Computed values

MnGeO3 (manganese metagermanate) in Pm-3m was studied in r2SCAN, where its volume equals 10.0 Å³/atom. Measurements on MnGeO3 (Pbca) find a volume of 12.07 Å³/atom (diffraction).